How well do first-principles methods describe CoNb2(P2O7)3 (P21/c)?

### Volume
| source | value | notes |
|---|---|---|
| expt. | 13.07 Å³/atom | diffraction |
| r2SCAN+U | 13.29 Å³/atom | calculated |